First-principles data

| formula | symmetry | case | theory | remark | volume per atom [Å3/atom] | lab value |
|---|---|---|---|---|---|---|
| β-MgCl2 | P-3m1, trigonal | - | rev-vdW-DF2 | - | 22.3 | volume 22.68 Å³/atom (diffraction) |
| ZrMoSe3Te | P3m1, trigonal | P = 1 GPa | BEEF-vdW | - | 24.3 | - |
| Si5C3Ge2 | I-4m2, tetragonal | -0.8% (001) biaxial strain | PET-OMAD-S (machine-learned potential) | - | 13.8 | - |
| Rh8CuAu | P4/m, tetragonal | - | PBEsol | - | 13.7 | - |
| W4AlGe | I422, tetragonal | - | r2SCAN+SOC | - | 15.2 | - |
| Ta2MoCN2 | Ama2, orthorhombic | - | r2SCAN+rVV10 | - | 11.2 | - |
| Cs2LaLuS4 | P-3m1, trigonal | - | TM | - | 29.5 | - |
| Ti2AuC | R3m, rhombohedral | - | PET-OMAD-S (machine-learned potential) | - | 13.5 | - |
| Li3AgCl4 | I-42m, tetragonal | - | HSE06 | - | 22.2 | - |
| SeAt | P-1, triclinic | - | r2SCAN+D3(BJ) | - | 41.9 | - |
| La4N2S2Se | C2/m | - | HSE06 | - | 25.8 | - |
| KSeO2H | P21/m, monoclinic | - | LDA | - | 15.0 | - |
| Al3PAs2 | P63mc, hexagonal | -1% strain applied along the [1-100] axis | r2SCAN | - | 21.9 | - |
| rocksalt MgSe | Fm-3m, cubic | - | SCAN | - | 20.3 | - |
| ordered Mg0.25Cd0.75Te | P-43m, cubic | - | r2SCAN-L | - | 35.0 | - |
| ScGe | Cmcm | - | MACE-MPA-0 (machine-learned potential) | - | 19.2 | - |
| Al3BN4 | P-43m | +1% biaxial strain in the (110) plane | MS0 | - | 9.3 | - |
| ordered In0.75Al0.25N | R3m, rhombohedral | - | PBEsol | - | 14.2 | - |
| Na2YBiTe4 | P2/m, monoclinic | -1% (100) biaxial strain | WC | - | 31.3 | - |
| Si2CGe | I-42d, tetragonal | -1.5% (001) biaxial strain | PET-OMat-S (machine-learned potential) | - | 14.8 | - |
| BeMg3S4 | I-42m, tetragonal | - | MACE-MPA-0 (machine-learned potential) | - | 20.7 | - |
| Ga3BAs4 | P-4m2, tetragonal | - | r2SCAN+D3(BJ) | - | 20.1 | - |
| GeSi11 | P3m1 | - | PET-MAD-S 1.6 (machine-learned potential) | - | 20.4 | - |
| Y2ScPt6Pd3 | C2/m, monoclinic | - | HSEsol | - | 16.2 | - |
| Sn3TeSe5 | R3, rhombohedral | - | rVV10 | doubtful: it relaxed to a cell whose proportions differ from the given one's by over 8% | 28.0 | - |
| ScGa2AlN4 | P-42m | -2.4% biaxial strain in the (100) plane | r2SCAN | - | 11.7 | - |
| ordered PbSe0.8Te0.2 | C2/m, monoclinic | +1.5% strain applied along the [001] axis | GFN1-xTB (tight binding) | - | 26.8 | - |
| ordered Hg0.5Cd0.5Se0.75Te0.25 | Pm, monoclinic | - | Stillinger-Weber (force field) | - | 29.4 | - |
| FrPdH2 | Cmcm, orthorhombic | - | PET-MAD-S 1.6 (machine-learned potential) | doubtful: it relaxed to a cell whose proportions differ from the given one's by over 8% | 24.2 | - |
| In4BSb5 | Imm2, orthorhombic | - | PET-OMAD-S (machine-learned potential) | - | 30.5 | - |
| Zn2InNO2 | Cmc21, orthorhombic | - | r2SCAN+rVV10 | - | 12.9 | - |
| GeO | P21/m, monoclinic | - | r2SCAN+rVV10 | - | 15.7 | - |